DFT results

When Hf3TaN4 (Pmm2) (+1.5% uniaxial strain along [100]) is calculated with r2SCAN+D3(BJ)-ATM, the mean atomic volume is 11.4 Å³ per atom.
We ran r2SCAN on CoGe2 (cobalt digermanide) (Pnnm) and found that its mean atomic volume is 15.0 Å³ per atom.
When Mg3Zn2O5 (I4/mmm) (at 6 GPa) is calculated with PBEsol, the mean atomic volume is 9.2 Å³ per atom.
When Nb2VMn3 (P4/mmm) ((110) plane strained biaxially by +2%) is calculated with HSE06, the mean atomic volume is 13.6 Å³ per atom.
We ran PBEsol on ZrIr2In (Fm-3m) and found that its mean atomic volume is 16.9 Å³ per atom.
When Ta2NbPt (Fm-3m) is calculated with rev-vdW-DF2, the mean atomic volume is 17.0 Å³ per atom.
We ran OFR2 on MoZr2C3 (P3m1) and found that its mean atomic volume is 15.0 Å³ per atom.
When In5P4Sb (I-4) is calculated with r2SCAN, the mean atomic volume is 27.4 Å³ per atom.
When Ir2CuZn4 (Cmmm) is calculated with PBEsol, the mean atomic volume is 14.3 Å³ per atom.
We ran PBEsol on Pt (platinum) (P6_3/mmc) and found that its mean atomic volume is 15.1 Å³ per atom. As measured, Pt (Fm-3m) has a volume of 15.09 Å³/atom (diffraction).
We ran LDA on CsCl-type cobalt monosilicide (Pm-3m) and found that its mean atomic volume is 10.2 Å³ per atom.
We ran PBEsol on VTiCN (R-3m) and found that its mean atomic volume is 9.1 Å³ per atom.
When HfPd3Zn2 (P4/mmm) is calculated with r2SCAN, the mean atomic volume is 15.5 Å³ per atom.
When AlNbO4 (aluminum niobate) (I-4m2) ((001) plane strained biaxially by -1%) is calculated with PBEsol, the mean atomic volume is 11.3 Å³ per atom.
When Hf2S (dihafnium sulfide) (P6_3/mmc) ((10-10) plane strained biaxially by -1.2%) is calculated with LDA, the mean atomic volume is 18.2 Å³ per atom.
We ran PBEsol on SnSi7 (Amm2) and found that its mean atomic volume is 21.6 Å³ per atom.
When Mg3ZnO4 (Pm-3m) (at 20 GPa) is calculated with PBEsol+U, the mean atomic volume is 8.6 Å³ per atom.
We ran r2SCAN on ScAsO3 (R3m) and found that its mean atomic volume is 14.5 Å³ per atom.
We ran GFN1-xTB (tight binding) on SnGe6C (P3m1) and found that its mean atomic volume is 22.3 Å³ per atom.
When Pd2Sn3 (P-3m1) is calculated with HISS, the mean atomic volume is 21.1 Å³ per atom.
We ran WC on GeSi2 (P-3m1) ((0001) plane strained biaxially by -0.5%) and found that its mean atomic volume is 20.8 Å³ per atom.
We ran rVV10 on 3R-NbSe2 (R3m) (-1.5% uniaxial strain along [11-20]) and found that its mean atomic volume is 22.6 Å³ per atom. When unstrained NbSe2 (R3m) is measured, the volume is 21.62 Å³/atom (diffraction).
When ScSnSbTe4 (R3m) is calculated with r2SCAN+rVV10, the mean atomic volume is 31.3 Å³ per atom.
We ran r2SCAN+D3(BJ) on SrMg2As2O8 (R-3) and found that its mean atomic volume is 11.9 Å³ per atom.
We ran r2SCAN on In3N2As (Cm) and found that its mean atomic volume is 19.1 Å³ per atom.
We ran PBEsol on Ba4SbTe2I (I4/mmm) and found that its mean atomic volume is 42.3 Å³ per atom.
We ran MS-PBEl on YSnN2 (R-3m) and found that its mean atomic volume is 14.7 Å³ per atom.
When Mg4LaAg (P4/mmm) is calculated with r2SCAN, the mean atomic volume is 23.6 Å³ per atom.
When TiF (titanium monofluoride) (R-3m) ((0001) plane strained biaxially by +1%) is calculated with r2SCAN+D3(BJ), the mean atomic volume is 13.0 Å³ per atom.
When SrPb5Te6 (C2/m) (at 4.5 GPa) is calculated with AM05, the mean atomic volume is 31.4 Å³ per atom.
When MgCdSeS (I41md) is calculated with N12-SX, the mean atomic volume is 20.2 Å³ per atom.
We ran PBEsol on MgHg4S3Te2 (R3m) and found that its mean atomic volume is 28.5 Å³ per atom.